DFT results

Hf₅Si₃ [P6₃/mcm, no. 193] by PBE → a-axis length 7.887 angstrom, length of lattice vector c 5.504 angstrom [experiment: a = 7.888, c = 5.557 Å (D8_8 hexagonal)]
Mg₃Sb₂P₄ [P4̄3m, no. 215] by r2SCAN → N(E) within ~0.4 eV of E_F 0.225 states/eV per atom
HfRu₂IrO₈ [Immm, no. 71], arsenic substitutional on oxygen (AsO) (next to 1 Hf and 2 Ru), substituted fraction x = 1/16 by PBEsol → a-axis length 5.999 angstrom, cell parameter along the b axis 7.030 angstrom, length of lattice vector c 6.592 angstrom, average distance from the impurity site to the 3 nearest atoms 2.355 angstrom, lattice volume change on a per-atom basis 5.817 %
β-GaS [P6₃/mmc, no. 194], 2D slab, layer number N = 1 by vdW-DF2 → effective mass of electrons 0.20 m_e
FePd [R3̄m, no. 166], (112̄0) surface, film thickness 9.5 Å by PBE → net magnetic moment μ 1.64 μB/atom
HfZr3O8 [Amm2], neutral O vacancy (site 5 of 6), 24-atom cell by revPBE → computed largest spacing between adjacent energy levels near the Fermi level 2.842 eV, computed energy separation between the highest filled and lowest empty states 0.980 eV
rutile SnO₂, nitrogen substitutional on oxygen (NO), +2% biaxial strain in the (001) plane, 1/16 doping by LDA → computed largest spacing between adjacent energy levels near the Fermi level 0.562 eV, computed energy separation between the highest filled and lowest empty states 0.562 eV [experiment: undoped SnO2 (P42/mnm): band gap = 3.6 eV (300 K, optical)]
TaAsP [C2/m, no. 12] by MACE-MPA-0 (machine-learned potential) (remark: without LO-TO splitting) → ω_max(Γ) 370 cm^-1